First-principles data

According to r2SCAN meta-GGA, ordered Sc₀.₂₅Al₀.₇₅N [Pm] (remark: doubtful) has a me* of 1.25 m_e.
According to DFT (PBE), LuNbO4 [Cmmm] (at 1.5 GPa) has a me* of 0.84 m_e.
According to WC, GaInO₃ [R3c] ((0001) in-plane biaxial strain of +3%) has a me* of 0.13 m_e.
According to rev-vdW-DF2, Ge₄S₂SeTe [Pm] ((001) in-plane biaxial strain of +2%) has a me* of 0.24 m_e.
According to DFT (PBEsol), ordered Mg₀.₂₅Cd₀.₇₅S [Pm] has a me* of 0.16 m_e.
At the LAK level, beta-tridymite SiO2 [P63/mmc] (-3% biaxial strain in the (11-20) plane) shows a me* of 0.60 m_e. As measured, SiO2 (amorphous) has an electron mass of 0.5 m_e (film, tunnelling effective mass, thermally grown thin oxide, Fowler-Nordheim tunnelling).
At the GFN1-xTB (tight binding) level, ordered Ge₀.₁₂₅Si₀.₈₇₅C [Cm] (lattice fixed to that of SnSi₇C₈) shows a me* of 0.54 m_e.
According to GLLB-SC, ordered Ge₂.₅Si₀.₅N₄ [F4̄3m] ((001) in-plane biaxial strain of -3%) has a me* of 0.38 m_e.
According to vdW-DF2, Sr₂BiTaO₆ [Pmm2] (at a pressure of 4 GPa) has a me* of 1.70 m_e.
According to DFT (PBEsol), TaNbO₅ [Pm] ((001) in-plane biaxial strain of +0.75%) (remark: doubtful) has a me* of 0.44 m_e.
According to r2SCAN+D4, CuInSe₂ [P6₃/mmc] has a me* of 0.15 m_e. Experimentally, CuInSe2 (chalcopyrite, I-42d) has an electron mass of 0.09 m_e.
According to DFT (PBE), GaAlO3 [Pmn21] has a me* of 0.39 m_e.
At the rSCAN level, ordered Hf₀.₅Ti₀.₅O₂ [Pc] (remark: doubtful) shows a me* of 2.99 m_e.
According to r2SCAN meta-GGA, SnGe₃Si₂N₈ [Pm] has a me* of 0.30 m_e.
According to DFT (PBE), ordered Mg₀.₅Cd₀.₅Te [R3m] ((0001) in-plane biaxial strain of +1.5%) has a me* of 0.11 m_e.
At the DFT-LDA level, Mg3SSe2 [P-3m1] shows a me* of 0.29 m_e.